Calculated properties

* SRO [Imma], (001) in-plane biaxial strain of -0.75%: GGA-PBE calculated band gap 0.0 eV [experiment: unstrained SrRuO3 (Pnma): band gap 0 eV (a metal, no gap)]
* ordered Si₀.₅Sn₀.₅ [P6₃mc], (0001) in-plane biaxial strain of +1%: GGA-PBE (remark: doubtful) strain normal to the (0001) plane -0.415 %
* CrMoN₂ [P-3m1], (0001) in-plane biaxial strain of -1.2%: GGA-PBE (remark: doubtful) calculated band gap 0.0 eV
* CdO₆Sn₂Zn [R3]: GGA-PBE electron effective mass 0.16 m_e
* Mn2ZrTiO6 [R3]: GGA-PBEsol lowest optical phonon at the zone centre (negative if imaginary) 149.7 cm⁻¹
* Zr3GeO8 [Amm2]: GGA-PBE (remark: doubtful) hole mass (harmonic mean over directions) 1.837 m_e
* Co₃Ni₂Pt₃ [Pmm2]: EAM (force field) shear modulus (Hill average) 57.14 GPa, Young's modulus (Hill average) 157.1 GPa, Poisson's ratio (Hill average) 0.375, longitudinal speed of sound in a polycrystal 4.375 km/s, transverse speed of sound in a polycrystal 1.957 km/s, elastic Debye temperature 285.2 K
* FeNiS4 [P2/m], -0.5% uniaxial strain along [100]: DFT-LDA density of states within about 0.2 eV of the Fermi level 0.562 states/eV per atom, energy relative to the unstrained cell 0.261 meV/atom, uniaxial stress, positive in tension -1.077 GPa
* C15 Laves phase BaPd₂ [Fd-3m]: GGA-PBEsol density 9.437 g/cm³, mean distance to the nearest neighbour 2.954 Å, lattice constant a 7.899 Å, mean distance from the Ba site to its 16 nearest neighbours 3.311 Å [experiment: a = 7.937 Å (MgCu2 type)]
* CaO₆Sr₂V₂ [Imm2]: PBE+U magnetic moment 0.4 μB/atom
* BaO₉Sr₂Ti₃ [P-3m1], +2.25% biaxial (0001) strain at constant perpendicular cell length: GGA-PBEsol (remark: without LO-TO splitting) highest zone-center phonon 737 cm-1
* indium monosulfide, 2D sheet, uniaxially strained in-plane by +1.5%, normal to a shortest lattice vector, remaining dimensions unchanged: GGA-PBEsol electron effective mass 0.23 m_e
* Cs2S [P63/mmc]: GGA-PBE calculated smallest direct gap 2.214 eV
* Ba₂O₅STi₂ [Pmm2]: GGA-PBE electron effective mass 0.59 m_e
* As₂Be₂Mg [P-3m1]: DFT-LDA bulk modulus 85 GPa
* CaBrCl [P2/m], +2.4% biaxial strain in the (001) plane: GGA-PBEsol hole mass (harmonic mean over directions) 1.256 m_e, energy relative to the unstrained cell 2.018 meV/atom, mean in-plane stress, positive in tension 0.645 GPa
* W3ReSe8 [P-6m2], -0.8% uniaxial strain along [11-20]: DFT-LDA density of states within about 0.4 eV of the Fermi level 0.249 states/eV per atom, largest spin moment on one atom 0.000 μB
* Ge₂PbSi [R3m]: GGA-PBE formation energy 0.2 eV/atom
* ScLuSe3 [R-3c]: MACE-MPA-0 (machine-learned potential) volume 27 Å³/atom
* As₂Ge₂Te₅ [P-3m1]: DFT-LDA (remark: doubtful: the gap is so narrow that the bands may be inverted) hole mass (harmonic mean over directions) 0.052 m_e
* platinum disulfide [P6₃mc], at the lattice parameters of SnS₂: PBE+D3(BJ) (remark: without LO-TO splitting) highest zone-center phonon 316 cm-1 [experiment: PtS2 (P-3m1): highest zone-centre phonon 343 cm⁻¹ (film, Raman)]
* SnSiNSb [P3m1], at 4 GPa: r²SCAN density of states within about 0.2 eV of the Fermi level 0.149 states/eV per atom
* chromium tantalate [Pmn2₁]: PET-OMat-S (machine-learned potential) lowest optical phonon at the zone centre (negative if imaginary) 60.51 cm⁻¹
* AlN, sheet: PBE+D4 ionization potential 5.3 eV